Computed values

GGA-PBE gives GaAlPSb (I212121) a V/N of 25.2 Å³ per atom.
r2SCAN meta-GGA predicts that RuNiGe2 (#31) has a V/N of 14.1 Å³ per atom.
GGA-PBEsol predicts that Sr2AuP (#63) has a V/N of 30.1 Å³ per atom.
r2SCAN+D3(BJ)-ATM predicts that Cd3MgZn2O6 (P31m) (+1% uniaxial strain along [11-20]) has a V/N of 13.9 Å³ per atom.
GGA-PBE gives K (#229) a V/N of 73.6 Å³ per atom. Experiment gives it a volume of 71.77 Å³/atom (66 K, diffraction).
r2SCAN meta-GGA gives LaYO3 (P3m1) a V/N of 15.0 Å³ per atom.
PET-OMAD-S (machine-learned potential) gives PbSi (#225) a V/N of 24.1 Å³ per atom.
SevenNet-0 (machine-learned potential) gives Mg3Al2N4 (#15) (under biaxial strain of +3% in the (100) plane) a V/N of 11.3 Å³ per atom.